Simulation summary

With GW (G0W0 from PBE), we obtain for Al2GaN3 in P3m1, #156 a computed band gap of 4.16 eV. When Al2GaN3 (alloy, P63mc) is measured, the band gap is 4.87 eV (film, optical transmittance and reflectance). Calculations on AsGaInN in Pmm2, #25 with HSE06 yield a computed band gap of 0.00 eV. With HSE03, we obtain for lanthanum lutetium oxide in P3m1, #156 ((0001) plane strained biaxially by +3%) a computed band gap of 4.97 eV. Experiment gives LaLuO3 (Pnma) an optical gap of 5.6 eV (at an unstated temperature, on a single crystal). Calculations on HfN4NbZr2 in R3m, #160 (+1.5% uniaxial deformation along [0001]) with PBEsol yield a computed band gap of 0.00 eV. Calculations on FeNbO4 in Cmmm (spins alternating (001) planes) with PBEsol yield a computed band gap of 0.30 eV. Experiment gives FeNbO4 (phase not stated) an optical gap of 2.05 eV (indirect, photoelectrolysis quantum efficiency). Calculations on SeTe2Zn3 in P3m1, #156 with HSE06 yield a computed band gap of 1.50 eV. Calculations on germanium(IV) sulfide in I-42d, #122 (+3% strain along [110], no Poisson relaxation) with GLLB-SC yield a computed band gap of 4.24 eV. Experiment gives unstrained GeS2 (amorphous, glass) an optical gap of 3.2 eV (approximate). Calculations on ordered Cd0.75Hg0.25Te in Cm, #8 with r2SCAN yield a computed band gap of 0.75 eV. Measurements on Cd0.75Hg0.25Te (alloy, F-43m) find an optical gap of 1.15 eV (film, electrodeposited as x = 0.72, annealed at 300 C with Hg loss, optical absorption). With r²SCAN+rVV10, we obtain for BiNbO6Pb2 in Pmm2, #25 a computed band gap of 1.61 eV. With HSE06@PBE, we obtain for AsIMg2 in R3m, #160 ((0001) plane strained biaxially by +1.5%) a computed band gap of 1.48 eV. Calculations on GaN2Y in P3m1, #156 with HSEsol yield a computed band gap of 1.89 eV. With GW (G0W0 from PBE), we obtain for cubic gallium(III) arsenide (-1.5% uniaxial deformation along [111]) a computed band gap of 0.52 eV. When unstrained GaAs (zincblende, F-43m) is measured, the band gap is 1.42 eV (298 K). With LDA, we obtain for tetragonal perovskite barium titanium oxide ((001) plane strained biaxially by +1%) a computed band gap of 1.76 eV. Experimentally, unstrained BaTiO3 (P4mm) has a band gap of 3.25 eV. Calculations on alpha-CdSO4 in Pmn21 (+1.5% biaxial strain in the (001) plane) with PBE0@PBE yield a computed band gap of 5.56 eV. Calculations on GeO6Si2 in C222, #21 with PBE yield a computed band gap of 4.68 eV. With HSE06@PBE, we obtain for h-BN in P63/mmc (-0.8% uniaxial strain along [11-20]) a computed band gap of 4.82 eV. As measured, unstrained BN (hexagonal, P63/mmc) has a band gap of 5.9 eV.